First-principles data

Task: estimate the LAK result for CdCl2-type NiCl2 (R-3m).
Answer: spin moment of Ni 1.66 μB
As measured, it has an ordered moment of 2.11 μB (for Ni).

Q: What does BEEF-vdW give for Ni2ZrAl (Fm-3m)?
A: The spin moment of Ni is 0.00 μB.

Q: What does BLYP give for cubic NiO?
A: The spin moment of Ni is 1.38 μB.
When it is measured, the ordered moment is 1.8 μB (for Ni, neutron diffraction).

Task: estimate the r²SCAN+U result for inverse spinel NiFe2O4 (Imma).
Answer: spin moment of Ni 1.65 μB and spin moment of Fe 3.96 μB
When NiFe2O4 (Fd-3m) is measured, the ordered moment is 2.22 μB (for Ni, octahedral site, neutron diffraction) and the ordered moment is 4.73 μB (for Fe, octahedral site, neutron diffraction).

Task: estimate the DFT (LDA) result for NiSO4 (Cmcm).
Answer: spin moment of Ni 1.49 μB
In experiments on it, the ordered moment is 2.1 μB (CrVO4 type, for Ni, neutron diffraction).

Task: estimate the revPBE result for Heusler Ni2TiIn.
Answer: spin moment of Ni 0.00 μB and spin moment of Ti 0.00 μB

Q: What does RPBE give for Ni3S2 (R32)?
A: The spin moment of Ni is 0.00 μB.

Task: estimate the DFT-r2SCAN result for monoclinic TaNi3.
Answer: spin moment of Ni 0.00 μB

Task: estimate the LAK result for double perovskite Ba2NiWO6.
Answer: spin moment of Ni 1.72 μB
Experiment gives it an ordered moment of 2.3 μB (perovskite, for Ni, neutron diffraction).

Task: estimate the BLYP result for γ′-Ni3Al.
Answer: spin moment of Ni 0.27 μB
Measurements on it find an ordered moment of 0.075 μB (cubic Cu3Au type (L1_2), for Ni, magnetisation).

Q: What does HSEsol give for Ni?
A: The spin moment of Ni is 0.94 μB.
As measured, Ni (Fm-3m) has an ordered moment of 0.6 μB (fcc, for Ni, 0 K, neutron diffraction).

Q: What does DFT-PBEsol give for CuAl2-type Zr2Ni?
A: The spin moment of Ni is 0.00 μB.

Q: What does BLYP give for monoclinic NaNiO2?
A: The spin moment of Ni is 0.70 μB.
Experiment gives it an ordered moment of 1 μB (monoclinic Jahn-Teller distorted layered structure, powder, for Ni, neutron diffraction).

Q: What does OFR2 give for L21 Ni2VGa?
A: The spin moment of Ni is 0.00 μB and the spin moment of V is 0.00 μB.

Q: What does PBE+D3 give for LaNiO2 (P4/mmm)?
A: The spin moment of Ni is 0.65 μB.

Task: estimate the OFR2 result for millerite (NiS) (R3m).
Answer: spin moment of Ni 0.00 μB
Experimentally, NiS (NiAs type, P63/mmc) has an ordered moment of 1.7 μB (for Ni, low-temperature phase, approximate).